DFT results

DFT-HSE06 run on ordered GeS0.5Te0.5 (Cm, no. 8) finished: computed band gap Eg = 0.86 eV
PBE+D3(BJ) run on Zn3In2S6 (P3m1, no. 156), +3.6% (0001) biaxial strain finished: energy relative to the unstrained structure = 17.78 meV atom⁻¹, average in-plane stress (tensile positive) = 3.406 GPa
DFT-PBEsol run on cubic perovskite PbTiO3, starting from the Pm-3m structure finished: average volume per atom = 12.1 Å³/atom [measured: PbTiO3 (P4mm): volume 12.68 Å³/atom (298 K, diffraction)]
DFT-PBE run on zircon-type ZrSiO4, under uniaxial strain of -1.5% in the [110] direction finished: εs = 13.4 [measured: unstrained ZrSiO4 (zircon, I41/amd): static permittivity 12 (ceramic, approximate value)]
PET-OMat-S+D3(BJ) (machine-learned potential) run on ordered InSe0.5S0.5 (R3m, no. 160) finished: Hill shear modulus = 16.11 GPa, VRH Young's modulus = 40.61 GPa, second-order elastic constant C11 = 71.74 GPa, second-order elastic constant C12 = 25.60 GPa, second-order elastic constant C13 = 12.59 GPa, second-order elastic constant C33 = 33.01 GPa
GW (G₀W₀@PBE) run on LiI (P6_3mc, no. 186), -1.2% (0001) biaxial strain finished: computed band gap Eg = 6.46 eV [measured: LiI (P63mc): optical gap 6.12 eV (film, exciton spectrum)]
DFT-PBE run on Ba2FeSnO6 (P4/mmm), -2.25% uniaxial strain along [001], other dimensions held (remark: doubtful) finished: average DOS within approximately ±0.2 eV of the Fermi level = 0.091 states/eV per atom, DOS spin polarization near EF = 13.72 %
Stillinger-Weber (force field) run on ordered W0.5Mo0.5S2, two-dimensional (2D) nanosheet (remark: without LO-TO splitting) finished: highest optical phonon frequency at Γ = 498 1/cm
DFT-PBEsol run on ScInAl2O6 (R32, no. 155), R32 site ordering, fraction of unlike pairs = 100% finished: heat of formation = -2.81 eV/atom
DFT-PBE run on BiF3 (P63/mmc) finished: volumetric mass density = 8.251 g cm⁻³, mean distance to the closest neighbouring atom = 2.374 angstrom, lattice parameter a = 4.133 angstrom, c = 7.237 angstrom, shortest interatomic distance involving Bi = 2.370 angstrom [measured: BiF3 (cubic D03 type, Fm-3m): density 8.73 g/cm³]
DFT-r2SCAN run on ordered HgS0.75Se0.25 (Pm, no. 6) finished: average nearest-neighbor distance at the 4-coordinate Hg site = 2.600 angstrom
DFT-PBE run on corundum-type Ga2O3, -1% (0001) biaxial strain finished: computed band gap Eg = 2.49 eV [measured: unstrained Ga2O3 (α, corundum, R-3c): band gap 5.1 eV]
PET-OMAD-S (machine-learned potential) run on GeSi3C4 (R3m), at 15 GPa finished: average volume per atom = 10.2 Å³/atom
GFN1-xTB (tight binding) run on Co3NiSi8 (C2/m, no. 12), -1% (001) biaxial strain finished: average volume per atom = 13.8 Å³/atom
PW91 run on CaMn2PAs (I4mm, no. 107) finished: average DOS within approximately ±0.2 eV of the Fermi level = 0.569 states/eV per atom, DOS spin polarization near EF = -24.96 %, largest local spin magnetic moment μ_spin = 1.522 μ_B
DFT-PBEsol run on MnZnTe2 (P-4m2, no. 115), -0.75% (001) biaxial strain finished: harmonic mean of the directional hole effective masses = 0.668 m_0, largest local spin magnetic moment μ_spin = 3.997 μ_B, energy relative to the unstrained structure = 0.474 meV atom⁻¹, average in-plane stress (tensile positive) = -0.342 GPa